Within optB88-vdW, NaHTi2O5 (Cm) is found to have a theoretical direct band gap of 0.361 eV. spinel tin nitride (#227) was studied in PBE0, where its theoretical direct band gap equals 2.349 eV. Measurements on it find a band gap of 1.6 eV (powder, soft X-ray absorption and emission spectroscopy). orthorhombic silica (SiO2) (#60) (fixed GeO2 cell) was studied in vdW-DF, where its theoretical direct band gap equals 2.036 eV. In experiments on unstrained SiO2 (P42/mnm), the optical gap is 8.75 eV (single crystal, 290 K, optical absorption threshold). Within DFT (PBEsol), tetragonal Pb3Ti2SnO9 (#123) is found to have a theoretical direct band gap of 1.739 eV.